Simulation summary

When PbZrO3 (P4mm) is calculated with PBE, the ΔH_f is -2.45 eV/atom.

When MnFeNi (P3m1) (+1.8% shear strain between [0001] and [1-100]) is calculated with PET-OMAD-S (machine-learned potential), the elastic strain energy is 1.218 meV atom⁻¹ and the shear stress σ_s is 2.131 GPa.

We ran PET-OMat-S (machine-learned potential) on tetrataenite (NiFe) and found that its C44 is 121.6 GPa, its ν_H is 0.287, its longitudinal sound speed in the polycrystalline material is 5.793 km/s, its isotropic aggregate V_S is 3.165 km/s and its θ_D^el is 469.8 K. Measurements on NiFe (alloy, Fm-3m) find a Debye temperature of 419 K (from elastic constants, from low-temperature single-crystal elastic constants).

We ran PBE on YScAlN3 (Imm2) (remark: doubtful: it includes the strain energy of another functional's geometry) and found that its ΔH_f is -1.40 eV/atom.

When ordered Ga0.5Sc0.5N (P3m1) is calculated with PBEsol, the ΔH_f is -1.16 eV/atom.

We ran PBE on Rb7CrP4 (Pmn2_1) and found that its highest spin moment of any atom is 1.050 Bohr magnetons.

When W3Mo5N8 (Pm) is calculated with r²SCAN, the electronic density of states near the Fermi level (within about 0.4 eV) is 0.354 states/eV per atom.

When ordered NiGe0.375Si0.625 (Cm) (uniaxial strain ∥ [010]: -2.4%) is calculated with PET-OMat-S (machine-learned potential), the cell volume per atom is 12.7 Å³ per atom.